gold iodide (AuI) in P4₂/ncm was studied in LAK (remark: it relaxed far from the starting structure), where its lattice constant a equals 5.103 Å and its lattice parameter c equals 11.842 Å. Experiment gives it a = 4.355, c = 13.709 Å (295 K, synchrotron powder XRD). L12 LuPt3 in Pm-3m was studied in r²SCAN+D3, where its lattice constant a equals 4.031 Å. Experimentally, LuPt3 (Pm-3m) has a = 4.027 Å (diffraction). magnesium oxide (MgO) was studied in B3LYP, where its lattice constant a equals 4.223 Å. Experimentally, it has a = 4.2 Å (periclase, fully sintered). Within r²SCAN+D4, orthorhombic Fe₇C₃ in Pnma is found to have a lattice constant a of 4.489 Å, a b lattice parameter of 6.841 Å and a lattice parameter c of 11.788 Å. When Fe7C3 (Pnma) is measured, a = 4.537, b = 6.892, c = 11.913 Å (diffraction, on the paper's own axes). B2 RhAl in Pm-3m was studied in PBE0, where its lattice constant a equals 2.969 Å. In experiments on it, a = 2.986 Å (CsCl type). B1 KI was studied in r²SCAN, where its lattice constant a equals 7.090 Å. In the lab, KI (Fm-3m) shows a = 7.05 Å (298 K). wurtzite-stannite Cu₂CdGeS₄ in Pmn2₁ was studied in BLYP, where its lattice constant a equals 7.930 Å, its b lattice parameter equals 6.777 Å and its lattice parameter c equals 6.486 Å. When Cu2CdGeS4 (Pmn21) is measured, a = 7.702, b = 6.549, c = 6.293 Å (orthorhombic wurtzite-like, diffraction, on the paper's own axes). Ge1 In2 Na2 S6 in Cc was studied in r²SCAN0, where its lattice constant a equals 12.124 Å, its b lattice parameter equals 7.906 Å, its lattice parameter c equals 12.351 Å and its beta equals 108.62 deg. In the lab, Ge1 In2 Na2 S6 (Cc) shows a = 12.165, b = 7.821, c = 12.236 Å (single crystal, 293 K, single-crystal X-ray diffraction, on the paper's own axes). cotunnite-type BaH₂ was studied in PBE, where its lattice constant a equals 6.822 Å and its b lattice parameter equals 4.157 Å. When BaH2 (Pnma) is measured, a = 6.782, b = 4.16, c = 7.843 Å (orthorhombic cotunnite-type, 298 K, Pnma setting, neutron powder diffraction, on the paper's own axes). AlB2-type TiB₂ was studied in rev-vdW-DF2, where its lattice constant a equals 3.025 Å and its lattice parameter c equals 3.215 Å. As measured, it has a = 3.027, c = 3.23 Å (polycrystal, X-ray diffractometry). Heusler Pd₂MnSn was studied in revPBE, where its lattice constant a equals 6.470 Å. Experiment gives Pd2MnSn (Fm-3m) a = 6.38 Å (L21, 298 K). Within revPBE, P2 Pd3 S8 in P-3m1 (remark: it relaxed far from the starting structure) is found to have a lattice constant a of 7.377 Å and a lattice parameter c of 11.803 Å. In experiments on it, a = 6.836, c = 7.239 Å (trigonal, single crystal). Within LDA, delta-Ni₂Si is found to have a lattice constant a of 4.872 Å, a b lattice parameter of 3.664 Å and a lattice parameter c of 6.940 Å. When Ni2Si (Pnma) is measured, a = 7.061, b = 4.992, c = 3.741 Å (orthorhombic Co2Si-type, 300 K, Pbnm setting, powder x-ray diffraction, on the paper's own axes). Magnéli phase V₅O₉ was studied in rev-vdW-DF2, where its lattice constant a equals 5.469 Å, its b lattice parameter equals 7.012 Å, its lattice parameter c equals 8.358 Å, its angle between the b and c axes equals 69.22 deg, its beta equals 75.22 deg and its γ equals 70.87 deg. Experimentally, it has a = 5.47 Å (four-circle X-ray diffraction, on the paper's own axes). dysprosium copper germanide (DyCuGe) in P6₃mc was studied in BEEF-vdW, where its lattice constant a equals 4.288 Å and its lattice parameter c equals 7.235 Å. In the lab, DyCuGe (P63mc) shows a = 4.231, c = 7.179 Å (polycrystal, 300 K, powder XRD). Within r²SCAN-L, antifluorite Na₂Se is found to have a lattice constant a of 6.738 Å. In the lab, Na2Se (Fm-3m) shows a = 6.81 Å (fluorite, X-ray diffraction). beta-KBH₄ was studied in vdW-DF3-opt2, where its lattice constant a equals 4.623 Å and its lattice parameter c equals 6.478 Å. As measured, it has a = 4.684, c = 6.571 Å (diffraction). Within revPBE+D3, chalcostibite CuSbS₂ is found to have a lattice constant a of 5.966 Å, a b lattice parameter of 3.730 Å and a lattice parameter c of 14.092 Å. Experimentally, CuSbS2 (Pnma) has a = 6.018, b = 3.796, c = 14.495 Å (diffraction, on the paper's own axes). K₂Mn(SO₄)₂·2H₂O in P-1 was studied in r²SCAN, where its lattice constant a equals 6.539 Å, its b lattice parameter equals 7.309 Å, its lattice parameter c equals 10.680 Å, its angle between the b and c axes equals 72.75 deg, its beta equals 74.05 deg and its γ equals 69.92 deg. Within r²SCAN+D4, perovskite HoCoO₃ is found to have a lattice constant a of 5.402 Å, a b lattice parameter of 7.305 Å and a lattice parameter c of 5.079 Å. Experiment gives HoCoO3 (Pnma) a = 5.416, b = 7.375, c = 5.144 Å (diffraction, on the paper's own axes). tetragonal CeVO₄ in I4₁/amd was studied in PBE+D3, where its lattice constant a equals 7.308 Å and its lattice parameter c equals 6.449 Å. As measured, CeVO4 (I41/amd) has a = 7.398, c = 6.498 Å. lanthanum silicide (La₃Si₂) in P4/mbm was studied in MS2, where its lattice constant a equals 7.898 Å and its lattice parameter c equals 4.411 Å. Experimentally, it has a = 7.87, c = 4.5 Å. FeB-type HfSi in Pnma was studied in B3LYP, where its lattice constant a equals 6.967 Å, its b lattice parameter equals 3.805 Å and its lattice parameter c equals 5.267 Å. Experiment gives it a = 6.889, b = 3.772, c = 5.223 Å (diffraction, on the paper's own axes). Within PBE, CaCl2-type CaBr2 in Pnnm is found to have a lattice constant a of 6.716 Å, a b lattice parameter of 6.964 Å and a lattice parameter c of 4.386 Å. In the lab, CaBr2 (Pnnm) shows a = 6.584, b = 6.871, c = 4.342 Å (diffraction, on the paper's own axes). Within optB86b-vdW, GdFe3(BO3)4 in R32 is found to have a lattice constant a of 9.606 Å and a lattice parameter c of 7.578 Å. As measured, it has a = 9.52, c = 7.544 Å (trigonal huntite type, single crystal, 293 K, hexagonal setting, single-crystal X-ray diffraction). Within HSE06, β-HfB₂O₅ is found to have a lattice constant a of 4.386 Å, a b lattice parameter of 6.895 Å, a lattice parameter c of 8.960 Å and a beta of 90.65 deg. Experiment gives it a = 4.385, b = 6.906, c = 8.976 Å (X-ray diffraction, on the paper's own axes). bismuth titanium oxide (Bi₁₂TiO₂₀) in I23 was studied in r²SCAN0, where its lattice constant a equals 10.165 Å. Experimentally, Bi12TiO20 (I23) has a = 10.175 Å. Within AM05, CdI2-type CoI₂ (remark: it relaxed far from the starting structure) is found to have a lattice constant a of 3.794 Å and a lattice parameter c of 11.248 Å. Experiment gives it a = 3.96, c = 6.65 Å (CdI2 type). Within LDA, cesium copper niobium selenide (Cs₂CuNbSe₄) in Fddd is found to have a lattice constant a of 5.656 Å, a b lattice parameter of 14.116 Å and a lattice parameter c of 24.488 Å. As measured, Cs2CuNbSe4 (Fddd) has a = 5.804, b = 14.486, c = 25.418 Å (293 K, diffraction, on the paper's own axes). Within PBE, UB2 in P6/mmm is found to have a lattice constant a of 3.085 Å and a lattice parameter c of 4.019 Å. When it is measured, a = 3.13, c = 3.99 Å (AlB2 type). strontium indium arsenide (SrIn₂As₂) in P6₃/mmc was studied in r²SCAN+D4, where its lattice constant a equals 4.236 Å and its lattice parameter c equals 18.154 Å. Measurements on it find a = 4.222, c = 18.11 Å (hexagonal EuIn2P2 type, single crystal, 200 K, single-crystal X-ray diffraction). scacchite (MnCl₂) was studied in r²SCAN+D4, where its lattice constant a equals 3.668 Å and its lattice parameter c equals 17.611 Å. Measurements on it find a = 3.679, c = 17.47 Å (CdCl2 type).